Simulation summary

C2 Hf3 N2 Zr1 (Pm, No. 6), +0.5% uniaxial strain along [001]; PBEsol; lattice parameter a: 5.589 Å; length of lattice vector b: 3.228 Å; lattice constant c: 5.623 Å; density: 11.79 g/cm^3; avg. NN distance rNN: 2.274 Å; shortest N–X distance (X in the first shell): 2.272 Å
Hg1 Mg1 Te3 Zn1 (Cm, No. 8); PBEsol+D3; hole effective mass (harmonic mean over directions): 0.182 m0
rock-salt potassium fluoride, on the lattice of TlF; PBEsol; avg. NN distance rNN: 2.759 Å; mean distance between the potassium site and the 6 closest atoms: 2.759 Å
Al1 As1 Ga1 Sb1 (R3m, No. 160); PBEsol; hole effective mass (harmonic mean over directions): 0.114 m0
Fe2PdMn (P3m1); PET-OMat-S (machine-learned potential) (remark: not the ground state); cell volume per atom: 12 Å³/atom
O8 Sn3 Ti1 (P2, No. 3); PET-OMat-S (machine-learned potential); cell volume per atom: 12 Å³/atom
orthorhombic calcium dichloride (Pnnm, No. 58); PBEsol; low-frequency dielectric constant: 7 [lab value: static permittivity = 10.5 (deformed rutile)]
Ga1 In1 Se2 (P4/mmm, No. 123); r2SCAN; density: 6.181 g/cm^3; avg. NN distance rNN: 2.837 Å; lattice parameter a: 4.027 Å; lattice constant c: 5.674 Å; mean distance between the selenium site and the 6 closest atoms: 2.844 Å
InGa5N6 (Cm), +1.5% biaxial strain in the (001) plane; PBEsol; cell volume per atom: 12 Å³/atom
Al1 B4 N1 Sb4 (R3m, No. 160); SevenNet-0 (machine-learned potential); arithmetic mean of the Voigt and Reuss shear moduli: 32.11 GPa; Hill Young's modulus EH: 85.66 GPa; single-crystal elastic constant C11: 142.9 GPa; single-crystal elastic constant C12: 76.47 GPa; single-crystal elastic constant C13: 49.91 GPa; single-crystal elastic constant C33: 137.7 GPa
silicon(IV) oxide (P6422, No. 181), -2.4% biaxial strain in the (0001) plane, other dimensions held; PBEsol; effective mass of electrons: 0.54 m0 [lab value: SiO2 (amorphous): electron mass = 0.5 m_e (film, tunnelling effective mass, thermally grown thin oxide, Fowler-Nordheim tunnelling)]
Al1 Ga3 O6 (R3, No. 146); HSE06@PBE; calculated bandgap energy: 4.7 eV [lab value: Al0.5Ga1.5O3 (alloy, monoclinic beta, C2/m): band gap = 5.15 eV (film, XPS energy loss onset)]
Ge1 Si1 (P3m1, No. 156), at 3 GPa; PBE; lowest optical phonon frequency at Γ (imaginary shown as negative): 54.26 cm⁻¹
Ga8Se5S3 (P3m1), -1% biaxial strain in the (0001) plane; PBE+D3(BJ); energy relative to the unstrained structure: 1.778 meV/atom; mean in-plane stress σ∥ (positive = tensile): -1.238 GPa
ZrTe2 (P63/mmc); PBE+D3(BJ); ΔE vs. 1T structure: 123.1 meV/atom
AgCuO (Cmcm); rSCAN; calculated bandgap energy: 1.0 eV
InTe, sheet; PBE0@PBE; calculated bandgap energy: 2.6 eV
zinc-blende magnesium selenide (F-43m, No. 216); PET-OMat-S (machine-learned potential); bulk modulus: 45 GPa [lab value: MgSe (Fm-3m): bulk modulus = 62.8 GPa (powder, energy-dispersive X-ray diffraction under pressure)]
WMoN (P2/m); LAK; density of states N(E) averaged over approximately EF ± 0.2 eV: 0.516 states/eV per atom
Al1 In1 Mg1 O4 (R3m, No. 160); WC; effective mass of electrons: 0.30 m0
VS2, sheet; r2SCAN; average in-plane Young's modulus of the sheet: 100.0 N/m; largest on-site spin moment: 0.931 μB
Ca2 O6 Sn1 Zr1 (I4/m, No. 87); mBJ (remark: doubtful); hole effective mass (harmonic mean over directions): 1.803 m0
Ag2 Cr1 Li1 O3 (P42/mnm, No. 136); r2SCAN; net magnetic moment μ: 0.0 μB per atom
Hf3TiN4 (Pm-3m); PBEsol; formation energy from the elements: -1.9 eV/atom